Computed values

* rhombohedral VS2 (R-3m): optB86b-vdW volume per atom 17.1 A^3/atom
* NaLiCdSnTe4 (I-4): SOGGA11 volume per atom 38.1 A^3/atom
* cubic ordered Ga0.75Al0.25Sb (P-43m), 4 GPa: PBEsol volume per atom 26.9 A^3/atom
* monoclinic MgGeO3 (C2/m): rigid-ion Morse (force field) volume per atom 11.1 A^3/atom [measured: MgGeO3 (C2/c): volume = 10.88 Å³/atom (293 K, diffraction)]
* rhombohedral Ga3B2As4Sb (R3m): PBEsol+D3(BJ)-ATM volume per atom 19.3 A^3/atom
* rhombohedral Sn2Hg2SeTe3 (R3m): rVV10 volume per atom 30.1 A^3/atom
* monoclinic La6As2SbBi3 (C2/m), 1.5 GPa: HSE06 volume per atom 32.9 A^3/atom
* tetragonal ScCuAl2 (P4/mmm): PBEsol volume per atom 15.9 A^3/atom